DFT results

## AuGaTe2 (space group R-3m, rhombohedral)
DFT (PBEsol) results
calculated energy gap: 0.00 eV

## Al3P2As (space group P3m1, trigonal)
DFT (PBE) results
calculated energy gap: 1.39 eV

## Cd2HgTe3 (space group P3m1, trigonal), shear strain of +0.75% between the [1-100] and [11-20] directions
PBE0 results
calculated energy gap: 1.38 eV

## cubic perovskite KNbO3, shear strain of +0.75% between the [001] and [110] directions
HSE03 results
calculated energy gap: 2.49 eV

## YCu3S3 (space group R-3, rhombohedral)
HSE06 hybrid DFT results
calculated energy gap: 2.18 eV
experiment: YCu3S3 (trigonal, P-3): band gap = 1.78 eV (conductivity)

## LaHfNO2 (space group Pmma, orthorhombic)
PBE+U results
calculated energy gap: 1.39 eV
experiment: LaHfNO2 (Pnma): band gap = 3.35 eV

## Sr2HfZrO6 (space group P4/m, tetragonal)
B3LYP results
calculated energy gap: 5.39 eV

## SrPbBr4 (space group P4/nmm, tetragonal), external pressure of 4 GPa
HSE06 hybrid DFT results
calculated energy gap: 3.06 eV